Computed values

HSE06 gives Si substituting for Ge in MgGeAs2 (I-42d) (1 in 8) a calculated largest spacing between adjacent energy levels near the Fermi level of 1.611 eV and a calculated E_LUMO − E_HOMO of 1.611 eV. PBEsol gives Te substituting for S (next to 1 Ca and 5 Sr) in Sr3CaS4 (Cmmm) (1 in 16) a calculated largest spacing between adjacent energy levels near the Fermi level of 2.061 eV and a calculated E_LUMO − E_HOMO of 2.061 eV. GW (G0W0 from r2SCAN) gives platinous sulfide (P42/m) a calculated largest spacing between adjacent energy levels near the Fermi level of 0.983 eV and a calculated E_LUMO − E_HOMO of 0.983 eV. Experimentally, PtS (P42/mmc) has an optical gap of 0.8 eV (300 K, direct). HSE06 gives 1T-hafnium(IV) sulfide a calculated largest spacing between adjacent energy levels near the Fermi level of 1.853 eV and a calculated E_LUMO − E_HOMO of 1.853 eV. In the lab, HfS2 (P-3m1) shows a band gap of 2.06 eV (20 K, transmittance and thermoreflectance).